Computed values

At the optB88-vdW level, Si2C3 (Imma) (biaxially strained by +2.4% in the (010) plane, cell otherwise fixed) (remark: doubtful: the k-mesh, or the interpolation on it, may be too coarse) shows a density of states within about 0.2 eV of the Fermi level of 0.227 states/eV per atom.
Measurements on CdSnAs2 (I-42d) find a band gap of 0.26 eV. At the DFT-HSE06 level, chalcopyrite CdSnAs2 shows a theoretical smallest direct gap of 0.283 eV.
According to r2SCAN+rVV10, PdZnO2 (R-3m) (sheared by +5.4% between the [1-100] and [0001] axes) has a density of states within about 0.2 eV of the Fermi level of 0.666 states/eV per atom and a mean Fermi velocity of 3.767 10⁵ m/s.
At the GW (G0W0@PBE) level, ScInAl2O6 (P-3m1) shows a theoretical band gap of 4.74 eV.